Simulation summary

PET-OMat-S (machine-learned potential) gives C3Si2Ta (I-4m2) (remark: without LO-TO splitting) an ω_max(Γ) of 780 cm⁻¹.
PBE predicts that Al2HfO6Pb (P4/mmm) (at 6 GPa) (remark: without LO-TO splitting) has an ω_max(Γ) of 855 cm⁻¹.
SevenNet-0 (machine-learned potential) gives D022 niobium trialuminide (ε_[001] = +3.6%, uniaxial) (remark: without LO-TO splitting) an ω_max(Γ) of 327 cm⁻¹.
RPBE gives β-tridymite silica (uniaxial ε_[0001] = +1.6%, ε_⊥ = 0) (remark: without LO-TO splitting) an ω_max(Γ) of 1176 cm⁻¹. In experiments on unstrained SiO2 (P42/mnm), the highest zone-centre phonon is 966.2 cm⁻¹ (Raman).